DFT results

In experiments on Ag2MoO4 (Fd-3m), the volume is 14.45 Å³/atom (298 K, diffraction). Within PET-OMat-S (machine-learned potential), spinel Ag2MoO4 is found to have a volume of 14.9 Å³/atom.
Within r2SCAN, tetragonal PbCuAsF (P4/nmm) is found to have a volume of 18.0 Å³/atom.
triclinic ordered MgSi0.25Ge0.75P0.5As1.5 (P1) was studied in HSE06, where its volume equals 23.6 Å³/atom.
Within r2SCAN, orthorhombic ordered Pb4MgTe2.5S0.5Se2 (Amm2) is found to have a volume of 30.9 Å³/atom.
Within MACE-MPA-0 (machine-learned potential), tetragonal CaLa2Cu2O6 (I4/mmm) is found to have a volume of 13.1 Å³/atom.
Within PET-OMat-S (machine-learned potential), orthorhombic CaNi3Cu2 (Cmmm) is found to have a volume of 14.1 Å³/atom.
Within EAM (force field), rhombohedral ZrPtNiPd3 (R3m) is found to have a volume of 15.7 Å³/atom.
tetragonal Fr2NbSeBr5 (I4mm) was studied in r2SCAN, where its volume equals 37.1 Å³/atom.